Calculated properties

## GeCrTe3 (R-3), (0001) in-plane biaxial strain of -1%
PBE+D3(BJ) results
lattice parameter along the a axis: 6.752 Å
unit cell dimension c: 19.95 Å
ρ_calc: 6.419 g/cc
⟨d_NN⟩: 2.582 Å
minimum distance from Te to its nearest neighbors: 2.593 Å
maximum distance from Te to its first-shell neighbors: 2.734 Å
observed: unstrained GeCrTe3 (trigonal, R-3): density = 6.091 g/cm³ (293 K, calculated from X-ray cell); unstrained GeCrTe3 (R-3): a = 6.809, c = 20.444 Å (270 K, diffraction)

## Li2TaNbS6 (R3), (0001) in-plane biaxial strain of -1%
PBE results
lattice parameter along the a axis: 6.251 Å
unit cell dimension c: 17.05 Å
ρ_calc: 4.145 g/cc
⟨d_NN⟩: 2.365 Å
minimum distance from Ta to its nearest neighbors: 2.328 Å
maximum distance from Ta to its first-shell neighbors: 2.599 Å

## NbW2MoSi8 (P2/m), (010) in-plane biaxial strain of -0.5%
LDA results
lattice parameter along the a axis: 6.373 Å
b: 3.212 Å
unit cell dimension c: 8.465 Å
ρ_calc: 8.081 g/cc
⟨d_NN⟩: 2.596 Å
minimum distance from Mo to its nearest neighbors: 2.600 Å

## delta-gallium selenide (P6_3mc)
PBE+D3(BJ) results
lattice parameter along the a axis: 3.779 Å
unit cell dimension c: 31.82 Å
ρ_calc: 5.019 g/cc
⟨d_NN⟩: 2.467 Å
minimum distance from Ga to its nearest neighbors: 2.451 Å
maximum distance from Ga to its first-shell neighbors: 2.483 Å
observed: a = 3.755, c = 31.99 Å (δ, single crystal, X-ray diffraction); GaSe (hexagonal): density = 5.03 g/cm³ (300 K)

## Sc6GaC2Bi (P4/mmm), +2% strain applied along the [001] axis
PBEsol results
lattice parameter along the a axis: 4.463 Å
unit cell dimension c: 9.105 Å
ρ_calc: 5.242 g/cc
⟨d_NN⟩: 2.422 Å
minimum distance from Sc to its nearest neighbors: 2.235 Å
maximum distance from Sc to its first-shell neighbors: 2.280 Å

## Rb2NaV3F12 (R-3m)
PBE+U results
lattice parameter along the a axis: 7.620 Å
unit cell dimension c: 18.20 Å

## ordered Zr0.25Ti0.75O2 (Pm), +1% strain applied along the [100] axis
PBEsol results
lattice parameter along the a axis: 6.097 Å
b: 3.803 Å
unit cell dimension c: 9.091 Å
ρ_calc: 2.858 g/cc
⟨d_NN⟩: 1.857 Å
minimum distance from Zr to its nearest neighbors: 1.934 Å

## InVSe4 (Cmmm), P = 5 GPa
LDA results
lattice parameter along the a axis: 8.332 Å
b: 8.435 Å
unit cell dimension c: 3.713 Å
ρ_calc: 6.129 g/cc
⟨d_NN⟩: 2.420 Å
avg. NN distance at the In site (6 neighbors): 2.613 Å

## YVO3 (Imma)
PBEsol results
lattice parameter along the a axis: 5.362 Å
b: 7.682 Å
unit cell dimension c: 5.360 Å
ρ_calc: 5.651 g/cc
⟨d_NN⟩: 2.019 Å
minimum distance from O to its nearest neighbors: 1.960 Å

## InGaPSb (Pm)
PBE results
lattice parameter along the a axis: 7.088 Å
b: 4.270 Å
unit cell dimension c: 7.442 Å
ρ_calc: 4.973 g/cc
⟨d_NN⟩: 2.535 Å
β angle of the conventional unit cell: 90.06 deg

## InGaNAs (R3m)
PBEsol results
lattice parameter along the a axis: 3.754 Å
unit cell dimension c: 18.51 Å
ρ_calc: 6.032 g/cc
⟨d_NN⟩: 2.129 Å

## Mg2YCP (P4mm)
r2SCAN results
lattice parameter along the a axis: 4.125 Å
unit cell dimension c: 5.379 Å
ρ_calc: 3.275 g/cc
⟨d_NN⟩: 2.287 Å

## InAlN2 (P3m1), +0.5% uniaxial strain along [0001]
PBE results
lattice parameter along the a axis: 3.337 Å
unit cell dimension c: 16.52 Å
ρ_calc: 5.308 g/cc
⟨d_NN⟩: 1.984 Å
minimum distance from Al to its nearest neighbors: 1.887 Å
maximum distance from Al to its first-shell neighbors: 2.007 Å

## YLuAl2O6 (P-3m1), (0001) in-plane biaxial strain of -1%
PBE results
lattice parameter along the a axis: 3.384 Å
unit cell dimension c: 11.60 Å
ρ_calc: 5.973 g/cc
⟨d_NN⟩: 1.939 Å
minimum distance from O to its nearest neighbors: 1.837 Å
maximum distance from O to its first-shell neighbors: 1.954 Å

## RbLaF4 (R-3m)
LDA results
lattice parameter along the a axis: 4.152 Å
unit cell dimension c: 21.31 Å
ρ_calc: 4.704 g/cc
⟨d_NN⟩: 2.398 Å
minimum distance from Rb to its nearest neighbors: 2.727 Å
maximum distance from Rb to its first-shell neighbors: 3.027 Å

## ζ-FeZn13, (001) in-plane biaxial strain of +1.6%
PBEsol results
lattice parameter along the a axis: 10.74 Å
b: 7.550 Å
unit cell dimension c: 4.925 Å
ρ_calc: 7.676 g/cc
⟨d_NN⟩: 2.522 Å
minimum distance from Zn to its nearest neighbors: 2.463 Å
observed: FeZn13 (C2/m): a = 10.862, b = 7.608, c = 5.061 Å (X-ray diffraction, on the paper's own axes); unstrained FeZn13 (monoclinic, C2/m): density = 7.18 g/cm³

## t-tellurium, -2% strain applied along the [1-100] axis
PBE+D3(BJ) results
lattice parameter along the a axis: 4.251 Å
unit cell dimension c: 5.988 Å
ρ_calc: 6.697 g/cc
⟨d_NN⟩: 2.931 Å
minimum distance from Te to its nearest neighbors: 2.931 Å
maximum distance from Te to its first-shell neighbors: 2.936 Å
observed: unstrained Te (P3221): a = 4.456, c = 5.928 Å (293 K, selected value from a critical compilation); unstrained Te (hexagonal (trigonal symmetry), P3121): density = 6.24 g/cm³ (298 K)

## TaSbBr (R3m), P = 1 GPa
rev-vdW-DF2 results
lattice parameter along the a axis: 3.251 Å
unit cell dimension c: 45.39 Å
ρ_calc: 9.172 g/cc
⟨d_NN⟩: 2.796 Å
avg. NN distance at the Sb site (3 neighbors): 2.917 Å

## YIn2Al2N5 (Cm)
PBE results
lattice parameter along the a axis: 11.40 Å
b: 3.398 Å
unit cell dimension c: 8.419 Å
ρ_calc: 5.242 g/cc
⟨d_NN⟩: 1.998 Å
β angle of the conventional unit cell: 120.8 deg

## ordered Zr0.5Ti0.5S2 (I-4m2)
PBEsol results
lattice parameter along the a axis: 4.932 Å
unit cell dimension c: 10.40 Å
ρ_calc: 3.510 g/cc
⟨d_NN⟩: 2.425 Å
minimum distance from Zr to its nearest neighbors: 2.476 Å
maximum distance from Zr to its first-shell neighbors: 2.522 Å

## Sn5CdO6 (Pmm2), +0.5% biaxial strain in the (001) plane
PBE+D3(BJ) results
lattice parameter along the a axis: 3.874 Å
b: 11.46 Å
unit cell dimension c: 4.660 Å
ρ_calc: 6.436 g/cc
⟨d_NN⟩: 2.200 Å
minimum distance from Cd to its nearest neighbors: 2.243 Å

## RbRu2Ge2 (Fddd), (100) in-plane biaxial strain of +1%
PBE results
lattice parameter along the a axis: 6.685 Å
b: 10.74 Å
unit cell dimension c: 12.49 Å
ρ_calc: 6.414 g/cc
⟨d_NN⟩: 2.629 Å
minimum distance from Ru to its nearest neighbors: 2.422 Å

## HfTi3Si3Ge (Pm), -0.8% biaxial strain in the (010) plane
PBEsol results
lattice parameter along the a axis: 5.027 Å
b: 3.707 Å
unit cell dimension c: 6.559 Å
ρ_calc: 6.509 g/cc
⟨d_NN⟩: 2.514 Å
minimum distance from Hf to its nearest neighbors: 2.590 Å

## InTaS2Se2, sheet
PBE results
lattice parameter along the a axis: 3.666 Å
b: 6.888 Å
⟨d_NN⟩: 2.523 Å
z_max − z_min of the atomic positions: 3.131 Å

## Zr2TaNb2N5 (Imm2), +3% strain applied along the [100] axis
r2SCAN results
lattice parameter along the a axis: 3.257 Å
b: 4.448 Å
unit cell dimension c: 15.68 Å
ρ_calc: 9.051 g/cc
⟨d_NN⟩: 2.219 Å
minimum distance from N to its nearest neighbors: 2.194 Å

## rock salt gallium nitride (Fm-3m), +0.8% strain applied along the [111] axis
PBE results
lattice parameter along the a axis: 4.277 Å
ρ_calc: 7.110 g/cc
⟨d_NN⟩: 2.138 Å
minimum distance from N to its nearest neighbors: 2.138 Å
maximum distance from N to its first-shell neighbors: 2.138 Å
average lateral strain: -0.100 %
observed: unstrained GaN (wurtzite, P63mc): density = 6.15 g/cm³ (300 K)

## SnSi3O8 (Immm)
r2SCAN results
lattice parameter along the a axis: 5.645 Å
b: 6.039 Å
unit cell dimension c: 6.248 Å
ρ_calc: 5.160 g/cc
⟨d_NN⟩: 1.799 Å

## cubic perovskite strontium hafnate, P = 8 GPa
PBE results
lattice parameter along the a axis: 4.078 Å
ρ_calc: 7.693 g/cc
⟨d_NN⟩: 2.208 Å
minimum distance from Hf to its nearest neighbors: 2.039 Å
maximum distance from Hf to its first-shell neighbors: 2.039 Å
relative change in volume ΔV/V_0: -4.354 %
observed: SrHfO3 (orthorhombic perovskite, Pnma) at ambient pressure: density = 7.6 g/cm³; SrHfO3 (perovskite, Pm-3m) at ambient pressure: a = 4.08 Å (cubic perovskite cell)

## CaAl2ZrO6 (R32)
PBEsol results
lattice parameter along the a axis: 5.208 Å
unit cell dimension c: 12.52 Å
ρ_calc: 4.763 g/cc
⟨d_NN⟩: 1.932 Å

## rock salt scandium antimonide (Fm-3m)
PBEsol results
lattice parameter along the a axis: 5.809 Å
ρ_calc: 5.650 g/cc
⟨d_NN⟩: 2.904 Å
observed: a = 5.859 Å (NaCl type)

## Ca3Mg3Gd2 (R-3m)
PBEsol results
lattice parameter along the a axis: 5.592 Å
unit cell dimension c: 27.45 Å
ρ_calc: 3.402 g/cc
⟨d_NN⟩: 3.247 Å
minimum distance from Ca to its nearest neighbors: 3.381 Å
maximum distance from Ca to its first-shell neighbors: 3.823 Å

## Li4AlTaO6 (Amm2), (100) in-plane biaxial strain of -3%
PBEsol results
lattice parameter along the a axis: 4.034 Å
b: 10.02 Å
unit cell dimension c: 5.991 Å
ρ_calc: 4.549 g/cc
⟨d_NN⟩: 1.851 Å
minimum distance from Li to its nearest neighbors: 1.866 Å